crystal, space group, system, method, remark, result, experiment
Y2Ni5Cu5, Pmmm, -, r²SCAN, -, total magnetic moment per atom 0.00 μB/atom, -
Ca5Co3Si4O16, P-1, -, r²SCAN, -, maximum local magnetic moment 2.59 μB; saturation magnetic polarisation Js 0.00 T; magnetic energy difference ΔE = E_other − EFM (lowest-energy other order) -2 meV per magnetic atom, -
Ca2Al2Ge3, C2/m, -, r²SCAN, -, total magnetic moment per atom 0.00 μB/atom, -
Mn7Os3, P21, -, r²SCAN, -, bulk modulus K 142 GPa, -
Ti4WC5(310) surface, I4/m, -, r²SCAN, -, E_vac − EF 3.93 eV, -
CuIn3P2Te2, P-4m2, -, HSE, -, calculated minimum direct band gap 0.81 eV, -
Zr24W7N48Se, Cm, -, r²SCAN, -, total magnetic moment per atom 0.00 μB/atom, -
Ba2ZnO3, C2/c, -, GGA-PBEsol, -, modulus of elasticity in shear 36 GPa; Young's modulus (Y) 95 GPa, -
Sc2ZrN3, Immm, -, r²SCAN, -, elongation of the equilibrium morphology 1.01; equilibrium crystal shape (ECS) flatness 1; weighted surface energy of the Wulff shape 1.476 J m-2; E_form (5 nm NP) -1.986 eV/atom; particle sphericity from the Wulff construction 0.81, -
ScHf4N4, I4/m, -, GGA-PBEsol, -, total magnetic moment per atom 0.00 μB/atom, -
MnAl6Si2, P-62m, -, r²SCAN, -, bulk modulus K 92 GPa, -
Zr2Zn2Al, Cmmm, -, r²SCAN, -, bulk modulus K 114 GPa, -
NbW4Si10, I4/mmm, -, r²SCAN, -, bulk modulus K 223 GPa, -
PbTa2O6, Pnma, -, QSGW, -, minimum direct band gap (QSGW) 5.16 eV, -
Ta3V3C(111) surface, Fd-3m, -, r²SCAN, -, r2SCAN-calculated fluorine adsorption energy ΔE_F -3.046 eV, -
La2InSi2, Pbam, -, r²SCAN, -, formation energy per atom -0.77 eV/atom, -
Ca3Ni4As4(013) surface, Immm, -, PET-MAD, -, MLIP molecular adsorption energy of CH4 (MLIP-relaxed structures) -0.31 eV, -
zinc aluminate spinel, Fd-3m, -, r²SCAN, -, crystal density 4.62 g/cc; energy relative to the most stable decomposition products -66 meV per atom; crystal binding energy relative to isolated atoms 5.76 eV/atom, "density = 4.58 g/cm³ (spinel, specific gravity)"
Sc6WO12, R-3, -, HSE, -, calculated minimum direct band gap 4.84 eV, -
CN, R-3m, -, r²SCAN, -, formation energy per atom 0.30 eV/atom, -
wolframite-type scandium tantalate(11-1) surface, -, slab: large, the study of adsorption in HSE06 (starting from r²SCAN's structures), -, HSE06 adsorption energy of OH 1.86 eV, -
LiRhSn4, I4/mcm, -, r²SCAN+rVV10, -, total magnetic moment per atom 0.00 μB/atom, -
SmPdSb2, P4/nmm, -, r²SCAN, 4f moments left out, total magnetic moment per atom 0.00 μB/atom, -
Fe5Ni3, P4/mmm, (104) surface, r²SCAN, -, E_vac − EF 4.84 eV, -
KCu2TaSe4, Ama2, "neutral copper monovacancy, Cu-rich", r²SCAN, -, defect formation energy 1.09 eV, -
Ti5Ge3, P63/mcm, -, GGA-PBEsol, -, formation energy per atom -0.77 eV/atom, "formation enthalpy = -558 kJ/mol, or -0.723 eV per atom (give or take 0.052, by the third law with an estimated entropy, at 298 K, by Knudsen effusion mass spectrometry)"
Zr5Si4, P41212, oxygen in an interstitial position, GGA-PBEsol, -, binding energy Eb of one inserted O atom 3.43 eV; relaxation volume Ω_rel of an interstitial oxygen atom 7.1 Å³; change in the cell's net magnetic moment due to a single oxygen interstitial 0.00 μB, -
ZrNi4In(100) surface, F-43m, -, RPBE, "on (100), with the saddle 0.10 eV below the gas", "activation barrier Ea for dissociating gaseous NH3 on the surface, calculated with the RPBE functional 0.00 eV", -
MgB12C2, Imma, atoms: as cut, G₀W₀@r²SCAN, -, quasi-particle gap from single-shot GW 3.18 eV, -
KBaTa2O6(100) surface, Fm-3m, -, r²SCAN+rVV10, -, surface energy γ 1.39 J m-2, -
TbBiCl6, Amm2, -, r²SCAN+rVV10, 4f moments left out, total magnetic moment per atom 0.00 μB/atom, -
orthorhombic inverse perovskite Sr3SiO, -, -, r²SCAN+rVV10, -, formation energy per atom -1.53 eV/atom, -